{"formula": "monoclinic SbGa3N4", "sg": "Pm", "xc": "PET-MAD-S 1.6 (machine-learned potential)", "lowest zone-center optical phonon frequency (negative if imaginary) [cm^-1]": 102.9}
{"formula": "cubic GaP (gallium phosphide)", "sg": "F-43m", "case": "on the lattice of InP", "xc": "GGA-PBE", "remark": "doubtful", "Poisson's ratio from the Hill-averaged bulk and shear moduli": -0.052, "lab value": "unstrained GaP (zincblende, F-43m): Poisson's ratio = 0.307"}
{"formula": "tetragonal NbTaAl2Sr4O12", "sg": "I4/mmm", "xc": "r²SCAN+rVV10", "B0 [GPa]": 188}
{"formula": "orthorhombic lithium niobium selenide (Li2NbSe2)", "sg": "Fmm2", "xc": "rev-vdW-DF2", "formation energy from the elements [eV/atom]": -0.63}
{"formula": "BaFCl", "sg": "P4/nmm", "xc": "PBEsol+D3", "me* [m0]": 0.53}
{"formula": "tetragonal TaSbS5", "sg": "I4mm", "xc": "r²SCAN", "theoretical density [g/cm³]": 3.210, "average nearest-neighbor distance [Å]": 2.359, "unit-cell parameter a [Å]": 6.131, "c [Å]": 12.74, "mean distance d_avg of the 5 nearest atoms from the Sb site [Å]": 2.911}
{"formula": "TiTaRu2", "sg": "P4/mmm", "case": "-2% biaxial strain in the (110) plane", "xc": "AM05", "mean atomic volume [Å³/atom]": 14.4}
{"formula": "orthorhombic platinum palladium germanide (Pt2PdGe2)", "sg": "Amm2", "case": "at 2.5 GPa", "xc": "GGA-PBE", "unit-cell parameter a [Å]": 7.687, "b-axis length [Å]": 3.403, "c [Å]": 12.40, "theoretical density [g/cm³]": 13.14, "average nearest-neighbor distance [Å]": 2.566, "mean distance d_avg of the 10 nearest atoms from the Pd site [Å]": 2.750}
{"formula": "monoclinic indium gallium aluminum nitride (In2GaAlN4)", "sg": "Cm", "case": "+1.5% uniaxial strain along [100]", "xc": "PET-OMAD-S (machine-learned potential)", "mean atomic volume [Å³/atom]": 13.2}
{"formula": "ε-silver vanadium oxide", "sg": "C2/m", "case": "+3% uniaxial strain along [001], other dimensions held", "xc": "GGA-PBE", "calculated bandgap energy [eV]": 0.80, "lab value": "Ag2V4O11 (C2/m): band gap = 2.1 eV (nanostructure, UV-vis absorption)"}
{"formula": "3C-SiC", "sg": "F-43m", "case": "+2% biaxial strain in the (001) plane, other dimensions held", "xc": "GW (G0W0@LDA)", "calculated bandgap energy [eV]": 2.06, "lab value": "unstrained SiC (β, sphalerite, F-43m): band gap = 2.3 eV (298 K)"}
{"formula": "Ge3Si7", "sg": "I-4m2", "xc": "r²SCAN", "directionally averaged hole effective mass (harmonic mean) [m0]": 0.192}